Computed values

When Bi2MnGeS6 (space group R3) is calculated with rMS-RPBEl (remark: not the ground state; doubtful: the moment doesn't fit the electron count, so bands are partly filled on this k-mesh), the largest spin moment on one atom is 3.283 μB.

When TmRbO2 (space group R-3m) is calculated with mBEEF, the largest spin moment on one atom is 1.935 μB.

When the (100) Cu2PtMn surface (space group I4/mmm) (film thickness 3.7 Å) is calculated with r2SCAN+rVV10, the largest spin moment on one atom is 4.360 μB.

We ran HSE12s on PdCoPt6Fe8 (space group P-1) and found that its largest spin moment on one atom is 3.660 μB.

When neutral Si on the Ru site (site 1 of 3) in Ru3Ta2Si2 (space group R3m) (28 atoms per supercell) is calculated with TPSS, the largest spin moment on one atom is 0.002 μB.

When S-site As in Ba3SSe2 (space group C2/c) (1/6 substitution) is calculated with GGA-PBEsol (remark: doubtful: two programs disagree under PBEsol), the largest spin moment on one atom is 0.570 μB.

When a neutral C vacancy in HgC4N2H4Br2 (space group C2/m) (26-atom cell) is calculated with rVV10, the largest spin moment on one atom is 0.449 μB.

When the neutral Sn vacancy in SnCdRb2 (space group Cmcm) (32 atoms per supercell) is calculated with HSE12, the largest spin moment on one atom is 0.000 μB.

We ran GGA-PBEsol on GaV3O8 (space group P1) and found that its largest spin moment on one atom is 0.718 μB.

When a freestanding sheet of VMg2I6 (space group C2/m) (1 ML) is calculated with EV93, the largest spin moment on one atom is 2.640 μB.

We ran HSE on 2H-NiAgO2 (space group P63/mmc) (remark: doubtful: the cell's symmetry or starting geometry may have kept it from a lower structure) and found that its largest spin moment on one atom is 1.210 μB. Experimentally, NiAgO2 (2H hexagonal, charge-ordered sqrt3 x sqrt3 cell, P6322) has an ordered moment of 1.522 μB (for Ni, 4 K, neutron powder diffraction).

When MnRhSe4 (space group P-1) is calculated with HSE, the largest spin moment on one atom is 3.638 μB.

We ran LDA+U on the (010) surface of BaMnF4 (space group Cmc21) (15.1 Å film) (remark: not the ground state) and found that its largest spin moment on one atom is 4.651 μB.

When the (100) CrLi2NaO4 surface (space group I-42m) (film thickness 10.0 Å) is calculated with r²SCAN, the largest spin moment on one atom is 0.867 μB.

When the (010) VZnO3 surface (space group Cmcm) (film thickness 20.3 Å) is calculated with BEEF-vdW, the largest spin moment on one atom is 1.003 μB.

When the (001) NbVO4 surface (space group I41/a) (film thickness 7.6 Å) is calculated with GGA-PBEsol, the largest spin moment on one atom is 1.449 μB.

When IrLi3O4 (space group P-1) is calculated with r²SCAN, the largest spin moment on one atom is 0.908 μB.

We ran TASK on the neutral Ga vacancy (site 2 of 3) in Al3Ga3InP7 (space group R3m) (42 atoms per supercell) and found that its largest spin moment on one atom is 0.330 μB.

When CrGdO4 zircon is calculated with HSE12s, the largest spin moment on one atom is 6.968 μB. In experiments on it, the ordered moment is 6.8 μB (for Gd, 2 K, neutron powder diffraction).

We ran PBEsol+U on CrBa3O5 (space group I4/mcm) and found that its largest spin moment on one atom is 1.933 μB.

When VCaRbI5Cl (space group P1) is calculated with GGA-PBEsol, the largest spin moment on one atom is 1.936 μB and the energy of mixing from RbCaVCl6 and RbCaVI6 in the P312 structure is -4.457 meV/atom.

We ran HSE on CuFe3Sb4Te4 (space group Pm) (remark: not the ground state) and found that its largest spin moment on one atom is 2.959 μB.

We ran r2SCAN+D3(BJ) on Bi6Sb6O6AsS11 (space group Cmm2) (remark: doubtful) and found that its largest spin moment on one atom is 0.047 μB.

When Cr-site vanadium in Cr2Ag2O7 (space group C2/m) (1/6 substitution) is calculated with r²SCAN, the largest spin moment on one atom is 0.157 μB.